[HSE06@PBE] trigonal Ga5AlP6 in P3m1, +4.5% shear strain between [0001] and [1-100]: calculated smallest direct gap = 2.436 eV
[HSE06@PBE] tetragonal Pb2HfZrO6 in P4/mmm: calculated smallest direct gap = 3.515 eV
[PBE0] berthierite (FeSb2S4) in Pnma (remark: doubtful): calculated smallest direct gap = 2.633 eV
[HSE06@PBE] CsBaI3 in Pnma: calculated smallest direct gap = 4.713 eV
[r²SCANh] rhombohedral BaSrTi2O6 in R3m, -2% biaxial strain in the (0001) plane: calculated smallest direct gap = 3.200 eV; vs experimental value: BaSrTi2O6 (alloy, Pm-3m): smallest direct gap 3.96 eV (film, optical transmittance)
[r²SCAN] trigonal InAlN2 in P3m1, at 4.5 GPa: calculated smallest direct gap = 1.455 eV; vs experimental value: Al0.5In0.5N (alloy, wurtzite, P63mc): optical gap 2.56 eV (film, sputtered on sapphire, degenerate n-type 10^20-10^21 cm-3, Burstein-Moss shifted)
[r²SCAN] B1 InN, -0.75% uniaxial strain along [001]: calculated smallest direct gap = 1.260 eV; vs experimental value: unstrained InN (P63mc): band gap 0.7 eV (300 K, direct)
[HSE06] PbGeSi14 in P-42m: calculated smallest direct gap = 0.595 eV
[HSE06] tetragonal NbN in I4_1md: calculated smallest direct gap = 1.208 eV
[GW (G0W0@PBE)] SnS in Pnma, -2.4% biaxial strain in the (010) plane, other dimensions held (remark: doubtful: the k-points may have missed a band edge, or a crossing of bands): calculated smallest direct gap = 1.095 eV; vs experimental value: unstrained SnS (alpha-SnS, orthorhombic Pnma): smallest direct gap 1.3 eV (single crystal, 300 K, spectroscopic ellipsometry)
[HSE06@PBE] monoclinic ZnAl6SiN8 in Pm, +0.75% biaxial strain in the (010) plane: calculated smallest direct gap = 5.094 eV
[PBEsol] tetragonal MgLa2O4 in I4/mmm: calculated smallest direct gap = 2.520 eV
[PBE] trigonal HfSi3C4 in P3m1: calculated smallest direct gap = 1.262 eV
[HSE06@PBE] CdMgS2 in P3m1: calculated smallest direct gap = 2.830 eV
[PBE0@PBE] cubic Mg2Ge in Fm-3m, on the lattice of Mg2Sn: calculated smallest direct gap = 1.227 eV; vs experimental value: unstrained Mg2Ge (fluorite, Fm-3m): smallest direct gap 1.6 eV (Γ15 to Γ1 transition, from optical spectra)
[HSEsol] HfTi2Se6, two-dimensional structure (remark: doubtful: the step to a band edge, which was taken from another method's bands, may not hold here): calculated smallest direct gap = 0.813 eV
[LDA] cubic NaBiHf2O6 in Fm-3m: calculated smallest direct gap = 1.022 eV
[PBEsol] tetragonal Pb2HfTiO6 in P4/mmm, at 1.5 GPa: calculated smallest direct gap = 1.608 eV
[PBE0] monoclinic YInAlN3 in P2_1: calculated smallest direct gap = 4.059 eV
[HSE06@PBE] orthorhombic BaSnO3 in Imma: calculated smallest direct gap = 2.545 eV; vs experimental value: BaSnO3 (cubic perovskite, Pm-3m): smallest direct gap 3.5 eV (approximate)
[HSE06@PBE] orthorhombic Cs2Pb2Br3I3 in Pmmm, at 1 GPa: calculated smallest direct gap = 1.424 eV; vs experimental value: Cs2Pb2Br3I3 (alloy, Pnma): band gap 2.17 eV (film, 295 K, optical absorption)
[PBE+D3(BJ)] orthorhombic SiZr2GeO8 in Pmm2: calculated smallest direct gap = 1.678 eV
[PBE0] trigonal BaK2S2 in P-3m1, on the lattice of BaAg2S2: calculated smallest direct gap = 4.243 eV
[PBEsol] trigonal BiScO3 in P3m1: calculated smallest direct gap = 1.338 eV